When TiFeGe (P-62m) is calculated with r²SCAN, the formation energy is -0.50 eV per atom.
We ran r²SCAN on the (101) Tl₂BaGeTe₄ surface (P4̄2₁c) and found that its surface energy is 0.27 J/m².
We ran r²SCAN on Mn₃GeC (Cmcm) and found that its largest atomic moment is 2.78 μB, its magnetisation is 0.00 T, its size of the spin polarisation at Fermi level is 0.00 % and its lead of parallel spins over the best other order is -22 meV per magnetic atom.
When CrTa₂O₆ (P2₁/c) is calculated with r2SCAN+U, the calculated least direct gap is 0.65 eV.
We ran r²SCAN on Ba₂Y₂S₅ (Pbam) and found that its volume is 28.1 Å³ per atom.
When CrRuSbO7 (P21) is calculated with r2SCAN+U+rVV10, the density is 5.94 g/cm³, the energy above competing phases is 54 meV/atom and the states at Fermi level is 0.16 per eV per atom.
When CoRh₂ (Pnma) is calculated with r²SCAN, the largest atomic moment is 2.24 μB, the magnetisation is 0.95 T, the size of the spin polarisation at Fermi level is 9 % and the lead of parallel spins over the best other order is 21 meV per magnetic atom.
When BaInNb₂N₅ (Pna2₁) is calculated with r²SCAN, the density is 5.33 g/cm³, the energy above competing phases is 30 meV/atom and the cohesive energy is 5.51 eV/atom.
We ran r2SCAN+rVV10 on CuGaGeP₃ (P222₁) (nonmagnetic calculation) and found that its formation energy is -0.21 eV per atom.
We ran r²SCAN on GaHfN (P3m1) and found that its volume is 14.4 Å³ per atom.
We ran r2SCAN+rVV10 on the (101̄4) CsBiTe₂ surface (R3̄m) and found that its ionization energy is 4.46 eV.
When LaYIrO₅ (C2/m) is calculated with HSE06, the calculated band gap is 1.50 eV.
When AlOsO₄ (Cmmm) is calculated with r²SCAN, the shear modulus is 128 GPa and the Young's modulus is 326 GPa.
We ran r²SCAN on MnFeGe₂ (Pmm2) and found that its volume is 14.8 Å³ per atom.
We ran r²SCAN on LiBe₄P₃ (I4̄m2) and found that its formation energy is -0.43 eV per atom.
When Zn₂BeSe₃ (Cmc2₁) is calculated with r2SCAN+rVV10, the formation energy is -0.85 eV per atom.
We ran r²SCAN on V₂ZnSi₃ (C2) and found that its density is 5.37 g/cm³, its energy above competing phases is 150 meV/atom, its cohesive energy is 4.40 eV/atom and its states at Fermi level is 0.39 per eV per atom.
We ran r2SCAN+U on VB₂O₄ (Pccn) and found that its volume is 8.3 Å³ per atom.
We ran a fit to the RPA's screening (on r2SCAN's bands) on GeO2 (Pnma) and found that its inverse range of the screening is 1.40 Å⁻¹.
We ran r²SCAN on Ti4Mn4N (R-3m) and found that its largest atomic moment is 2.99 μB, its magnetisation is 0.12 T and its size of the spin polarisation at Fermi level is 43 %.
When GeMoO₄ (P2₁) is calculated with r²SCAN, the magnetic moment is 0.00 μB per atom.
When GdCu₃O₃ (R3̄c) is calculated with r²SCAN, the volume is 13.3 Å³ per atom.
When Cu₂ZnO₄ (Fd3̄m) is calculated with HSE06, the calculated least direct gap is 2.13 eV.
We ran HSE06 on Mg₃SbN (P6₃/mmc) and found that its calculated band gap is 1.66 eV. As measured, Mg3SbN (Pm-3m) has a smallest direct gap of 1.3 eV (film, 295 K, optical absorption onset).